We ran PBE+D3(BJ) on platinum disulfide (space group P$\bar{3}$m1, #164) (-1% biaxial strain in the (0001) plane) (remark: doubtful: the gap is so narrow that the bands may be crossed or inverted) and found that its calculated smallest direct gap is 0.684 eV.

We ran PBE0 on InGa$_{4}$P$_{5}$ (space group R3m, #160) and found that its calculated smallest direct gap is 2.728 eV.

When In$_{2}$PAs (space group P$\bar{4}$m2, #115) (+2% uniaxial strain along [001]) is calculated with DFT-LDA, the energy relative to the unstrained cell is 1.781 meV/atom and the uniaxial stress, positive in tension is 1.126 GPa.

When GeSc$_{2}$Se$_{2}$Te$_{2}$ (space group I$\bar{4}$m2, #119) is calculated with DFT (PBE), the energy of formation is -0.97 eV/atom.

We ran MACE-MPA-0 (machine-learned potential) on ZrHf$_{2}$C$_{2}$N (space group P3m1, #156) (remark: without LO-TO splitting) and found that its top optical phonon is 591 cm-1.

We ran DFT-LDA on Si$_{2}$GeSn (space group Pmm2, #25) (+3% biaxial strain in the (001) plane) and found that its energy relative to the unstrained cell is 15.29 meV/atom and its mean in-plane stress, positive in tension is 3.410 GPa.

We ran GFN1-xTB (tight binding) on InAlP2 (space group P-4m2) (-1% uniaxial strain along [001]) (remark: without LO-TO splitting) and found that its top optical phonon is 369 cm-1.

In experiments on unstrained ZrTiO4 (alloy, Pbcn), the band gap is 3.65 eV (diffuse reflectance at room temperature). When zirconium titanate (space group Pc, #7) (-3.6% biaxial strain in the (010) plane, other dimensions held) is calculated with DFT (PBEsol), the calculated smallest direct gap is 3.132 eV.